{"compound": "Fe2Al3 intermetallic", "space_group": "P-3m1", "system": "on the lattice of Fe2Ga3", "method": "WC", "net magnetic moment [μB per atom]": 0.70}
{"compound": "Heusler MnNi2Sb", "space_group": "Fm-3m", "method": "MS2", "net magnetic moment [μB per atom]": 1.02, "measured": "saturation moment per atom = 0.88 μB (L2_1)"}
{"compound": "Zr2Hf2CoIrSi4", "space_group": "C222", "method": "HSE12s", "net magnetic moment [μB per atom]": 0.19}
{"compound": "CoPt3 intermetallic", "space_group": "C2/m", "system": "+3.6% biaxial strain in the (001) plane, other dimensions held", "method": "PBEsol+SOC", "net magnetic moment [μB per atom]": 0.71, "measured": "unstrained Co0.25Pt0.75 (Pm-3m): saturation moment per atom = 0.7 μB"}
{"compound": "PdNi2Al intermetallic", "space_group": "P4/mmm", "method": "HSE03", "net magnetic moment [μB per atom]": 0.33}
{"compound": "IrCo", "space_group": "Fddd", "method": "r2SCAN+rVV10", "net magnetic moment [μB per atom]": 0.91}
{"compound": "Heusler MnRu2Sb", "method": "optB86b-vdW+SOC", "net magnetic moment [μB per atom]": 1.01}
{"compound": "Ti3Cu4", "space_group": "I4/mmm", "system": "+0.5% uniaxial strain along [001]", "method": "HISS", "net magnetic moment [μB per atom]": 0.09}
{"compound": "titanium arsenide (TiAs)", "space_group": "P-6m2", "system": "-2% biaxial strain in the (0001) plane", "method": "WC", "net magnetic moment [μB per atom]": 0.36}
{"compound": "Fe2CuAl3", "space_group": "P4/mmm", "system": "+0.75% uniaxial strain along [110]", "method": "r²SCAN", "remark": "doubtful: the cells may be in different spin or electronic states, so their differences needn't come from the stated change", "net magnetic moment [μB per atom]": 0.62}
{"compound": "scandium manganese gold carbide (Sc2MnAuC)", "space_group": "P4/mmm", "system": "at 6 GPa", "method": "PBEsol+SOC", "remark": "not the ground state", "net magnetic moment [μB per atom]": 0.41}
{"compound": "strontium copper fluoride (SrCu2F6)", "space_group": "P-31m", "method": "DFT-LDA", "net magnetic moment [μB per atom]": 0.22}
{"compound": "NbCo2Zn", "space_group": "Fm-3m", "system": "+2.4% biaxial strain in the (001) plane, other dimensions held", "method": "DFT-LDA", "net magnetic moment [μB per atom]": 0.08}
{"compound": "FeIn intermetallic", "space_group": "Cmmm", "method": "HSE", "net magnetic moment [μB per atom]": 1.32}
{"compound": "Co2ZnSn", "space_group": "I4/mmm", "method": "TM", "net magnetic moment [μB per atom]": 0.21}
{"compound": "rock-salt CrC", "method": "HSE", "net magnetic moment [μB per atom]": 1.00}